Calculated properties

Experimentally, LiI (P63mc) has an optical gap of 6.12 eV (film, exciton spectrum). When hexagonal LiI is calculated with GW (G0W0@PBE), the computed direct gap E_g,dir is 6.289 eV.
When Mg2BaSb2 (No. 164) is calculated with AM05, the elastic tensor component C33 is 69.87 GPa, the elastic tensor component C44 is 29.32 GPa, the VRH Poisson's ratio is 0.232, the longitudinal acoustic velocity (polycrystalline average) is 4.092 km s⁻¹, the shear sound speed (polycrystalline) is 2.417 km s⁻¹ and the elastic Debye temperature θ_D is 251.1 K.
When Mg2Si (Fm-3m) is measured, the volume is 21.22 Å³/atom (diffraction). We ran DFT-LDA on antifluorite Mg2Si and found that its volume per atom is 20.4 A^3/atom.
When O3-NaScO2 (R-3m) (at 4 GPa) is calculated with DFT (PBEsol) (remark: doubtful), the lowest zone-center optical phonon frequency (negative if imaginary) is 193.3 1/cm, the Tr(κ_L)/3 at room temperature is 14.94 W/(m K), the lattice thermal conductivity perpendicular to the c axis at room temperature is 18.32 W/(m K), the c-axis component of the lattice thermal conductivity tensor at room temperature is 8.197 W/(m K) and the isotropic average of the lattice thermal conductivity tensor at room temperature in the absence of isotopic disorder is 14.95 W/(m K).
We ran DFT (PBEsol) on w-AlN (ε_biax = +2% in the (0001) plane, all other strains zero) and found that its m_h* (harmonic average over directions) is 0.631 m0, its strain energy is 12.75 meV per atom and its mean biaxial stress (tension positive) is 9.473 GPa.
When SnSi3 (No. 160) is calculated with DFT (PBEsol), the B_0 is 74 GPa.
When hcp Cd is calculated with r2SCAN meta-GGA, the ⟨v_F⟩ is 13.88 10⁵ m/s, the Drude ħω_p (rms average over x, y and z) is 7.833 eV, the basal-plane Drude plasma energy ħω_p is 7.577 eV, the intraband plasma frequency ω_p (E ∥ c) is 8.321 eV, the mean ρ_0 × λ over crystal directions is 12.81 10⁻¹⁶ Ω m² and the basal-plane resistivity scaling figure of merit (ρ_0λ) is 13.23 10⁻¹⁶ Ω m².
When Al2Hf (No. 191) is calculated with DFT (PBEsol), the enthalpy of formation is -0.34 eV per atom.
We ran DFT (PBEsol) on ScZrN2 (No. 59) ((2+2) SL) and found that its density of states N(E) averaged over approximately E_F ± 0.4 eV is 0.218 states/eV per atom, its Voigt–Reuss–Hill shear modulus is 179.3 GPa, its Young's modulus (Voigt–Reuss–Hill average) is 431.2 GPa, its VRH Poisson's ratio is 0.203, its longitudinal acoustic velocity (polycrystalline average) is 8.986 km s⁻¹ and its shear sound speed (polycrystalline) is 5.487 km s⁻¹.
We ran r2SCAN meta-GGA on NbLaS4 (No. 15) and found that its volume per atom is 23.6 A^3/atom.
Experimentally, unstrained KF (cubic, Fm-3m) has a density of 2.48 g/cm³ (298 K). We ran DFT (PBEsol) on rock salt KF ((001)-plane biaxial strain: -1%) and found that its density ρ is 2.619 g/cm³, its mean NN distance is 2.628 Å, its shortest K–neighbor distance in the first coordination shell is 2.628 Å, its longest K–neighbour distance in the first coordination sphere is 2.666 Å and its out-of-plane strain ε_⊥ for the (001) orientation is 0.419 %.
When nickeline (NiAs) (P63/mmc) (+2% biaxial strain in the (0001) plane) is calculated with DFT (PBEsol), the basal-plane resistivity scaling figure of merit (ρ_0λ) is 7.660 10⁻¹⁶ Ω m², the bulk resistivity × MFP, c direction is 8.329 10⁻¹⁶ Ω m², the strain energy is 8.059 meV per atom and the mean biaxial stress (tension positive) is 4.534 GPa.
When antifluorite Li2Te (P = 1.5 GPa) is calculated with PET-OMat-S (machine-learned potential), the Tr(κ_L)/3 at room temperature is 9.510 W/(m K) and the isotropic average of the lattice thermal conductivity tensor at room temperature in the absence of isotopic disorder is 10.25 W/(m K).
We ran r2SCAN meta-GGA on L12 SnPt3 (No. 221) and found that its density of states N(E) averaged over approximately E_F ± 0.2 eV is 0.275 states/eV per atom and its ⟨v_F⟩ is 3.241 10⁵ m/s.
We ran r2SCAN meta-GGA on Al2Ti (No. 139) and found that its density of states N(E) averaged over approximately E_F ± 0.2 eV is 0.473 states/eV per atom, its ⟨v_F⟩ is 4.824 10⁵ m/s, its Drude ħω_p (rms average over x, y and z) is 4.953 eV, its basal-plane Drude plasma energy ħω_p is 5.240 eV, its intraband plasma frequency ω_p (E ∥ c) is 4.323 eV and its mean ρ_0 × λ over crystal directions is 12.61 10⁻¹⁶ Ω m².
When BN (No. 216) ((111)-plane biaxial strain: +2%) is calculated with non-SCC DFTB (tight binding), the m_h* (harmonic average over directions) is 0.631 m0, the strain energy is 10.69 meV per atom and the mean biaxial stress (tension positive) is 12.78 GPa.
Measurements on TaNi2 (I4/mmm) find a volume of 13.23 Å³/atom (diffraction). We ran EAM (force field) on TaNi2 (I4/mmm) (remark: doubtful: it relaxed to a cell whose proportions differ from the given one's by over 8%) and found that its volume per atom is 12.7 A^3/atom.
In experiments on unstrained Ta (Im-3m), the density is 16.6 g/cm³ (at STP). When body-centered cubic Ta ((001)-plane biaxial strain: -1.5%) is calculated with DFT (PBEsol), the density ρ is 17.21 g/cm³, the mean NN distance is 2.831 Å, the shortest Ta–neighbor distance in the first coordination shell is 2.831 Å, the longest Ta–neighbour distance in the first coordination sphere is 2.831 Å and the out-of-plane strain ε_⊥ for the (001) orientation is 1.870 %.
When tetragonal perovskite TiPbO3 ((001)-plane biaxial strain: +1.6%) is calculated with PW91+SOC (remark: doubtful: it relaxed to a cell whose proportions differ from the given one's by over 8%), the strain energy is 3.372 meV per atom and the mean biaxial stress (tension positive) is 2.238 GPa.
We ran DFT (PBE) on B2 YZn (Pm-3m) (+3% uniaxial strain along [001]) and found that its basal-plane resistivity scaling figure of merit (ρ_0λ) is 12.87 10⁻¹⁶ Ω m² and its bulk resistivity × MFP, c direction is 8.827 10⁻¹⁶ Ω m².
We ran DFT (PBEsol) on AlBNP (No. 156) (-1.5% uniaxial deformation along [1-100], cell otherwise fixed) and found that its mean NN distance is 1.757 Å, its shortest B–neighbor distance in the first coordination shell is 1.591 Å and its longest B–neighbour distance in the first coordination sphere is 1.591 Å.
When ZnSiN2 (R3m) is calculated with DFT (PBEsol), the CBM effective mass is 0.23 m0.
We ran DFT (PBE) on Al2ScYN4 (No. 166) and found that its volume per atom is 10.8 A^3/atom.
We ran BLYP on MgCN2 (No. 166) ((0001)-plane biaxial strain: +1.2%) and found that its volume per atom is 11.6 A^3/atom.